Calculations on Pd7Cu (space group Fmmm) with PET-OMat-S (machine-learned potential) yield a lowest zone-center optical phonon frequency (negative if imaginary) of 82.87 cm^-1. With r2SCAN+rVV10, we obtain for PdFeS2 (space group No. 187) a net magnetic moment μ of 0.61 μB per atom. In the lab, unstrained TiSrO3 (I4/mcm) shows a volume of 11.84 Å³/atom (diffraction). Calculations on tetragonal TiSrO3 (-1% (001) biaxial strain) with DFT (LDA) yield an average volume per atom of 11.4 Å³/atom. With optB88-vdW, we obtain for Mg2ZnHgSSe3 (space group Pm) (at 1 GPa) a calculated Eg of 1.10 eV. With SevenNet-l3i5 (machine-learned potential), we obtain for ZrCa2O4 (space group No. 139) an average volume per atom of 14.9 Å³/atom. With BEEF-vdW, we obtain for AgAu (space group No. 166) a density of states within about 0.2 eV of the Fermi energy of 0.286 states/eV per atom, an average band velocity magnitude at EF of 13.40 10⁵ m/s, a modulus of rigidity (Hill average) of 22.95 GPa, a VRH Young's modulus of 63.77 GPa, a structural energy difference relative to the I41/amd form of 13.06 meV/atom and a polycrystalline Poisson's ratio ν (Hill average) of 0.390. Calculations on NiSi2P3 (space group Imm2) (+3% uniaxial strain along [001]) with DFT (LDA) yield a density of states within about 0.2 eV of the Fermi energy of 0.215 states/eV per atom. Calculations on In4Y2O9 (space group No. 8) with DFT-r2SCAN yield an average volume per atom of 12.8 Å³/atom. With DFT-r2SCAN, we obtain for BaPtO3 (space group Cmcm) a calculated lowest direct band-gap energy E_dir of 0.986 eV. Calculations on hcp Hf (space group P63/mmc) with optB88-vdW yield a lowest zone-center optical phonon frequency (negative if imaginary) of 69.56 cm^-1. Calculations on ordered Hg0.6Zn0.4Se (space group No. 8) with DFT-PBEsol yield an E_f of -0.37 eV per atom. Calculations on Ag2SrGeS4 (space group No. 31) ((100) plane strained biaxially by +3%, remaining dimensions unchanged) with SCAN+rVV10 yield a calculated lowest direct band-gap energy E_dir of 1.738 eV. With PET-OMat-S (machine-learned potential), we obtain for Ti5VC2 (space group Pm) an E_f of -0.42 eV per atom. With DD-RSH-CAM, we obtain for B6NP5 (space group No. 25) (+1.5% (001) biaxial strain) a calculated Eg of 1.60 eV. Calculations on AuSr2AsO6 (space group No. 12) with DFT-r2SCAN yield a calculated Eg of 1.93 eV. With MACE-MPA-0 (machine-learned potential), we obtain for HfScNO2 (space group No. 24) (-1% (001) biaxial strain) an E(ε) − E(0) of 3.067 meV/atom and a mean in-plane normal stress in the tension-positive convention of -3.987 GPa. Calculations on AlTa4Ge (space group No. 97) with DFT-PBEsol yield a density of states within about 0.2 eV of the Fermi energy of 0.607 states/eV per atom. Calculations on Zn3Hg2Mg2S7 (space group No. 8) with MACE-MPA-0 (machine-learned potential) yield a modulus of rigidity (Hill average) of 21.95 GPa, a VRH Young's modulus of 58.57 GPa, a polycrystalline Poisson's ratio ν (Hill average) of 0.334, a longitudinal wave velocity of the polycrystalline aggregate of 4.415 km/s, a polycrystalline transverse sound velocity of 2.205 km/s and a θD from elastic constants of 259.5 K. With DFT-r2SCAN, we obtain for NiCu5Co4 (space group No. 10) a length of lattice vector a of 4.486 Å, a unit-cell edge length b of 2.442 Å, a c-axis lattice parameter of 10.46 Å, a volumetric mass density of 9.066 g/cm3, a mean nearest-neighbour (NN) spacing of 2.432 Å and a conventional-cell β of 101.9 degrees. With DFT (LDA), we obtain for Ga2SiGeO6 (space group P31m) (remark: doubtful) a hole effective mass (harmonic mean over directions) of 1.031 mₑ. With OFR2, we obtain for La2NiCu (space group Fm-3m) (remark: doubtful: it includes the strain energy of another functional's geometry) an E_f of -0.15 eV per atom. Calculations on brownmillerite In2Ba2O5 (+0.5% (001) biaxial strain) with DFT-PBEsol yield an electron effective mass of 0.24 mₑ. With SCAN0, we obtain for VMnKF6 (space group No. 149) (-3% (0001) biaxial strain) a largest on-site spin moment of 4.657 Bohr magnetons. As measured, Ni0.5Pt0.5 (alloy, Fm-3m) has an ordered moment of 0.28 μB (for Ni, magnetic diffuse neutron scattering). Calculations on PtNi (space group No. 10) with DFT-PBEsol yield a density of states within about 0.4 eV of the Fermi energy of 1.483 states/eV per atom, a spin polarization near the Fermi level of -39.81 % and a largest on-site spin moment of 0.745 Bohr magnetons.